{"formula": "rock-salt zinc oxide", "sg": "Fm-3m", "case": "biaxial ε∥ = +1.6%, (001) plane", "xc": "PBE+D3(BJ)", "me* [m0]": 0.17, "measured": "unstrained ZnO (P63mc): electron mass 0.28 m_e (density-of-states)"}
{"formula": "monoclinic TaMoSe4", "sg": "P2/m", "xc": "rSCAN", "remark": "doubtful: it includes the strain energy of another functional's geometry", "heat of formation [eV per atom]": -0.7}
{"formula": "Zr2CSn MAX phase", "case": "biaxial ε∥ = -1.5%, (0001) plane", "xc": "PBEsol", "volume [Å^3/atom]": 17}
{"formula": "rhombohedral InGaO3", "sg": "R32", "case": "biaxial ε∥ = -0.75%, (10-10) plane", "xc": "CHGNet 0.3.0 (machine-learned potential)", "volume [Å^3/atom]": 12, "measured": "unstrained InGaO3 (P63/mmc): volume 11.42 Å³/atom (diffraction)"}
{"formula": "trigonal WMoS3Te", "sg": "P3m1", "case": "biaxial ε∥ = +1.6%, (0001) plane", "xc": "MACE-MPA-0+D3(BJ) (machine-learned potential)", "E_strained − E_unstrained [meV per atom]": 7.541, "average in-plane stress (σxx + σyy)/2 (tensile > 0) [GPa]": 3.795}
{"formula": "monoclinic In3P2As", "sg": "Cm", "case": "biaxial ε∥ = -1%, (001) plane", "xc": "PBEsol", "longest P bond length in the first coordination shell [Å]": 2.568, "strain along the (001) plane normal [%]": 0.710}
{"formula": "trigonal ordered Ga0.5Al0.5Sb", "sg": "P3m1", "xc": "HSE06@PBE", "calculated lowest direct bandgap [eV]": 0.852}
{"formula": "orthorhombic BaSrHfTiO6", "sg": "Pmm2", "xc": "LDA", "a-axis lattice constant [Å]": 5.626, "unit-cell parameter b [Å]": 5.630, "lattice parameter c [Å]": 4.056, "mass density [g cm⁻³]": 7.074, "mean nearest-neighbor separation [Å]": 2.095, "d_min(Hf–first shell) [Å]": 2.011}
{"formula": "rhombohedral BiMn2SbO6", "sg": "R3", "xc": "PBE+U", "highest spin moment of any atom [Bohr magnetons]": 4.000}
{"formula": "tetragonal Sr3CoFe2O6", "sg": "P4/mmm", "xc": "r2SCAN+rVV10", "volume [Å^3/atom]": 13}
{"formula": "tetragonal Ba2ZrSnO6", "sg": "P4/mmm", "xc": "PBE", "mass density [g cm⁻³]": 6.460, "mean nearest-neighbor separation [Å]": 2.275, "a-axis lattice constant [Å]": 5.939, "lattice parameter c [Å]": 4.231, "average distance from the Zr site to its 6 nearest neighbors [Å]": 2.109}
{"formula": "hcp aluminum", "case": "biaxial ε∥ = +0.5%, (0001) plane", "xc": "PET-OMat-S (machine-learned potential)", "remark": "without LO-TO splitting", "maximum zone-center phonon frequency (no LO-TO splitting) [1/cm]": 286}
{"formula": "rhombohedral Mo6SbS8", "sg": "R-3", "xc": "r²SCAN", "remark": "doubtful", "near-Fermi-level density of states (DOS, window half-width ≈ 0.4 eV) [states/eV per atom]": 0.350}
{"formula": "rhombohedral Ti3VC2N2", "sg": "R-3m", "case": "under uniaxial strain of +1.6% in the [0001] direction", "xc": "r²SCAN", "near-Fermi-level density of states (DOS, window half-width ≈ 0.2 eV) [states/eV per atom]": 0.395}
{"formula": "tetragonal VTaC2", "sg": "P4/mmm", "xc": "optB86b-vdW", "near-Fermi-level density of states (DOS, window half-width ≈ 0.2 eV) [states/eV per atom]": 0.511, "average electron speed at the Fermi level [10⁵ m/s]": 5.117, "Hill-averaged shear modulus GH [GPa]": 220.0, "isotropic Young's modulus in the Voigt–Reuss–Hill (VRH) scheme [GPa]": 536.0, "C11 [GPa]": 608.8, "C12 [GPa]": 226.8}
{"formula": "cubic Ba3NAs", "sg": "Pm-3m", "case": "under uniaxial strain of -0.5% in the [111] direction", "xc": "PBEsol", "wavenumber of the lowest-lying optical phonon at the Brillouin zone centre (negative if imaginary) [1/cm]": -226.4}